At the PBE+D3(BJ) level, MgSn5O6 (P4mm, no. 99) shows a formation energy of -1.5 eV/atom.
At the PBE+D3(BJ) level, alpha-MgCl2 (R-3m) shows a lowest zone-center optical phonon frequency (negative if imaginary) of 156.7 cm^-1, a ⟨ε∞⟩ of 2.877, a static refractive index n(0) averaged over directions of 1.696 and a birefringence Δn (ne − no) of -0.074. Measurements on it find a refractive index of 1.59 (298 K).
At the GFN1-xTB (tight binding) level, Al4NAs3 (Pmm2) shows a shear modulus (VRH average) of 30.29 GPa, a Young's modulus (Voigt–Reuss–Hill average) of 79.32 GPa, a Poisson's ratio (Hill) of 0.309, an estimated Vickers hardness (empirical correlation) of 4.574 GPa, a polycrystalline longitudinal sound velocity of 5.330 km s⁻¹ and a polycrystalline transverse sound velocity of 2.801 km s⁻¹.
At the r2SCAN+rVV10 level, VMgPCl (P4/mmm, no. 123) (-2.25% (001) biaxial strain) shows a total magnetic moment per atom of 0.0 μB per atom.
According to HSE06@PBE, GaBP2 (P3m1, no. 156) has a calculated energy band gap of 1.0 eV.
According to WC, TiMoTe4 (P4/mmm, no. 123) (+0.75% (001) biaxial strain) has a total magnetic moment per atom of 0.4 μB per atom.
According to r2SCAN meta-GGA, ordered Sn0.5Si0.5O2 (Cmmm, no. 65) (remark: without LO-TO splitting) has a highest optical phonon frequency at Γ of 859 cm^-1.
At the GFN1-xTB (tight binding) level, ordered Si0.875Ge0.125 (P-43m, no. 215) shows a B0 of 82 GPa.
According to PBE+U, β-CrAsO4 has a formation energy of -1.9 eV/atom. In the lab, CrAsO4 (phase not stated) shows a formation enthalpy of -1062.1 kJ/mol, or -1.8347 eV/atom (298.15 K).
At the PET-OMAD-S (machine-learned potential) level, TaSiC2 (P3m1, no. 156) ([11-20], [1-100] shear strain component = +1.5%) shows a strain energy Es of 1.109 meV atom⁻¹ and a τ of 1.885 GPa.
At the GGA-PBEsol level, Na2TlBC2 (P-6m2) (remark: doubtful) shows an average nearest-neighbor distance ⟨dNN⟩ of 2.249 Å, an a of 3.465 Å and a mean bond length between the Tl site and its 3 nearest neighbours of 2.000 Å.
At the DFT-LDA level, ordered In0.125Ga0.875As (P3m1, no. 156) shows a formation energy of -0.3 eV/atom.
According to GFN1-xTB (tight binding), GeSi4C5 (I-4) has a harmonic mean of the directional hole effective masses of 0.701 mₑ, a shear modulus (VRH average) of 132.0 GPa, a Young's modulus (Voigt–Reuss–Hill average) of 323.5 GPa, an elastic stiffness constant C11 of 346.6 GPa and an elastic stiffness constant C12 of 107.0 GPa.
At the GLLB-SC level, ZrZnI6 (R3, no. 146) ([11-20], [1-100] shear strain component = +4.5%) shows a harmonic mean of the directional hole effective masses of 0.737 mₑ.
At the PW91+U level, Sr2FeTeO6 (I4/m) shows a highest spin moment of any atom of 4.092 μ_B.
At the Stillinger-Weber (force field) level, ZnCd2S2Se (P3m1, no. 156) shows a lowest zone-center optical phonon frequency (negative if imaginary) of 69.85 cm^-1.
According to GGA-PBE, SnCa2O4 (Pbam, no. 55) ([100], [010] shear strain component = +2.4%) has a strain energy Es of 1.646 meV atom⁻¹ and a τ of 1.601 GPa.
According to r2SCAN meta-GGA, V4CN3 (Pm-3m, no. 221) (uniaxial [001] strain of -1.2%) (remark: doubtful) has a strain energy Es of 2.834 meV atom⁻¹.
According to GFN1-xTB (tight binding), SnW3S7Se (P3m1, no. 156) has a calculated Eg (direct) of 1.227 eV.
At the WC level, NbTaCN (R3m, no. 160) ([1-100], [0001] shear strain component = +2.25%) shows a D(E) averaged from about 0.2 eV below to about 0.2 eV above EF of 0.293 states/eV per atom and a ⟨vF⟩ of 7.615 10⁵ m/s.
According to revPBE, rhombohedral BaTiO3 (R3m) (-1.5% uniaxial strain along [0001]) has a calculated energy band gap of 2.1 eV. As measured, unstrained BaTiO3 (phase not stated) has a band gap of 3.41 eV (polycrystal, thermal gap extrapolated to 0 K from high-temperature redox enthalpies, high-temperature equilibrium conductivity).
At the HSE06 hybrid DFT level, InTe (P6_3/mmc, no. 194) shows a calculated energy band gap of 0.7 eV. Experimentally, InTe (P63/mmc) has a band gap of 1.8 eV (film, 2 layers, scanning tunnelling spectroscopy).
According to DFT-LDA, NbIr (P4/mmm, no. 123) has a D(E) averaged from about 0.4 eV below to about 0.4 eV above EF of 0.814 states/eV per atom.
At the Tersoff (force field) level, 24R-SiC (R3m) (+1.5% biaxial strain in the (0001) plane) shows a strain energy Es of 8.348 meV atom⁻¹ and an average in-plane normal stress (+ tensile, − compressive) of 8.586 GPa.
According to r2SCAN+D3(BJ), CuP2SbSe6 (C2, no. 5) has a mass density of 4.904 g/cm^3, an average nearest-neighbor distance ⟨dNN⟩ of 2.287 Å, an a of 6.468 Å, a unit cell dimension b of 11.26 Å, a cell length c of 7.014 Å and a lattice parameter β (conventional cell) of 107.0 deg.
At the GGA-PBE level, Fe3CrZr2 (Amm2, no. 38) shows a formation energy of -0.2 eV/atom.
At the GGA-PBE level, Al2Pt (P4/mmm, no. 123) shows a cell volume per atom of 18 Å^3/atom. Measurements on Al2Pt (Fm-3m) find a volume of 17.20 Å³/atom (diffraction).
At the DFT-LDA level, ordered InP0.5Sb0.5 (P3m1, no. 156) (biaxially strained by +1% in the (0001) plane, cell otherwise fixed) shows a D(E) averaged from about 0.2 eV below to about 0.2 eV above EF of 0.059 states/eV per atom, a strain energy Es of 2.258 meV atom⁻¹ and an average in-plane normal stress (+ tensile, − compressive) of 1.237 GPa.
At the GGA-PBE level, AgHf2 (I4/mmm, no. 139) shows a cell volume per atom of 21 Å^3/atom.
According to PBE+D3(BJ), BiSb3Te6 (Cm, no. 8) has an a of 15.25 Å, a unit cell dimension b of 4.258 Å, a cell length c of 9.673 Å, a mass density of 7.107 g/cm^3, an average nearest-neighbor distance ⟨dNN⟩ of 2.915 Å and a lattice parameter β (conventional cell) of 94.38 deg.
At the r2SCAN+rVV10 level, Th2Cu (I4/mcm) shows a D(E) averaged from about 0.2 eV below to about 0.2 eV above EF of 1.037 states/eV per atom.
According to DFT-LDA, MgZnO2 (P3m1) (+3.6% uniaxial strain along [0001]) has a cell volume per atom of 11 Å^3/atom.